{"formula": "Li3AgH4Se4", "sg": "P2", "xc": "DFT (r2SCAN)", "formation energy per atom [eV per atom]": -0.57}
{"formula": "Lu2SbBi", "sg": "R-3m", "xc": "PET-MAD-S 1.6 (machine-learned potential)", "formation energy per atom [eV per atom]": -1.04}
{"formula": "AgCuCdSnSe2S2", "sg": "P-4", "case": "2 + 2 superlattice", "xc": "DFT (PBEsol)", "formation energy per atom [eV per atom]": -0.34}
{"formula": "intermetallic TaAg", "sg": "Cmme", "xc": "DFT (LDA)", "remark": "doubtful: it includes the strain energy of another functional's geometry", "formation energy per atom [eV per atom]": 0.13}
{"formula": "silver copper zirconium sulfide AgCuZrS3", "sg": "Cmcm", "xc": "DFT (r2SCAN)", "formation energy per atom [eV per atom]": -0.98}
{"formula": "ZrSnS2TeSe", "sg": "Cc", "case": "1 + 1 superlattice", "xc": "DFT (PBEsol)", "formation energy per atom [eV per atom]": -0.80}
{"formula": "intermetallic LaAg2Pb2", "sg": "I4/mmm", "xc": "PET-OMat-S (machine-learned potential)", "formation energy per atom [eV per atom]": -0.22}
{"formula": "intermetallic AgCd5", "sg": "P4/mmm", "xc": "DFT (LDA)", "remark": "doubtful: it includes the strain energy of another functional's geometry", "formation energy per atom [eV per atom]": 0.03}
{"formula": "intermetallic Ti2GaZn3", "sg": "R-3m", "xc": "OFR2", "remark": "doubtful: it includes the strain energy of another functional's geometry", "formation energy per atom [eV per atom]": -0.31}
{"formula": "sodium zinc iron fluoride Na2ZnFeF6", "sg": "Amm2", "case": "2 + 2 superlattice", "xc": "DFT (r2SCAN)", "remark": "doubtful: it includes the strain energy of another functional's geometry", "formation energy per atom [eV per atom]": -2.66}
{"formula": "intermetallic InAu2Bi", "sg": "Amm2", "xc": "hybrid DFT (HSE06)", "remark": "doubtful: it includes the strain energy of another functional's geometry", "formation energy per atom [eV per atom]": -0.10}
{"formula": "GeS2", "sg": "I-42d", "xc": "hybrid DFT (HSE06)", "formation energy per atom [eV per atom]": -0.37, "lab value": "GeS2 (P21/c): formation enthalpy = -0.431 eV per atom (at 298 K, by fluorine bomb calorimetry)"}